LAK run on CoAuAg₂ (Pmm2), fixed IrAuAg₂ cell (remark: doubtful) finished: average Fermi velocity = 6.554 10⁵ m/s
rSCAN run on RuMo₂Si₆ (P3̄m1), fixed RuCo₂Si₆ cell finished: density of states N(E) averaged over approximately E_F ± 0.2 eV = 0.589 states/eV per atom
PW91 run on NiAs-type chromium(II) telluride, ferromagnetic finished: density of states N(E) averaged over approximately E_F ± 0.4 eV = 0.647 states/eV per atom, spin polarization P close to the Fermi level = 35.08 %, largest single-site spin moment (m_max) = 3.183 μ_B [expt.: CrTe (NiAs type, P63/mmc): ordered moment = 2.45 μB (for Cr)]
PET-OMAD-S+D3(BJ) (machine-learned potential) run on Al2TeSe (R3m) finished: polycrystalline shear modulus in the Voigt-Reuss-Hill approximation = 10.40 GPa, VRH-averaged elastic modulus E = 28.47 GPa, C11 = 77.16 GPa, C12 = 28.39 GPa, C13 = 17.93 GPa, C33 = 52.35 GPa
PBE run on ordered Hf₀.₅Zr₀.₅SiO₄ (I4̄m2), +1.2% uniaxial strain parallel to [100] finished: ΔE vs. the undeformed cell = 1.515 meV atom⁻¹, uniaxial stress σ (positive in tension) = 3.910 GPa
WC run on ZnSiP₂ (zinc silicon diphosphide) (I4̄2d), fixed ZnGeP₂ cell (remark: doubtful) finished: electron band mass = 0.32 mₑ [expt.: unstrained ZnSiP2 (I-42d): electron mass = 0.11 m_e (300 K, Hall effect)]
PBEsol run on Cr₃Si (trichromium silicide) (Fm3̄m) finished: lowest optical phonon frequency at Γ (imaginary shown as negative) = 189.5 cm⁻¹
PBE run on RbPb₂PBr₂ (P6̄m2) finished: ΔE_f = -0.81 eV/atom
r2SCAN run on ferroelectric LiTaO3 (R3c), +2.4% biaxial strain in the (0001) plane (remark: without LO-TO splitting) finished: highest optical phonon frequency at Γ = 910 cm⁻¹
SevenNet-0 (machine-learned potential) run on γ′-Ni₂Fe₂N finished: ΔE_f = -0.06 eV/atom
PBE run on Ge₂HfSiN₄O₂ (P1), +1% uniaxial strain parallel to [010] finished: cell volume per atom = 15.2 A^3/atom
rigid-ion Morse (force field) run on high-temperature clinoenstatite (MgSiO3) (C2/c), +1.5% biaxial strain in the (001) plane finished: ΔE vs. the undeformed cell = 2.133 meV atom⁻¹, mean in-plane stress (negative in compression) = 1.956 GPa
LDA run on ordered K₀.₅Na₀.₅H₂N (Pm), under 4.5 GPa pressure (remark: doubtful: the cell isn't fully relaxed) finished: cell volume per atom = 9.1 A^3/atom
PBEsol run on ordered Cd₀.₅Zn₀.₅S₀.₇₅Se₀.₂₅ (R3m), +3% uniaxial strain parallel to [0001] (remark: doubtful: the gap is so narrow that the bands may be inverted) finished: directional harmonic mean hole mass ⟨1/m_h*⟩⁻¹ = 0.232 mₑ
PBEsol run on Sb₃AsS₃ (R3m) finished: cell volume per atom = 27.7 A^3/atom
rev-vdW-DF2 run on 1T-titanium(IV) selenide, biaxial ε_∥ = +1.6%, (0001) plane finished: cell parameter a = 3.577 Å, lattice parameter c = 5.928 Å, density ρ = 5.204 g/cm3, average nearest-neighbor distance = 2.566 Å, distance from selenium to the closest atom in its first coordination shell = 2.566 Å, maximum first-shell Se–neighbour separation r_max = 2.566 Å [expt.: unstrained TiSe2 (1T high-temperature phase, P-3m1): a = 3.539, c = 6.008 Å (single crystal, 300 K, synchrotron single-crystal XRD); unstrained TiSe2 (hexagonal, P-3m1): density = 5.26 g/cm³]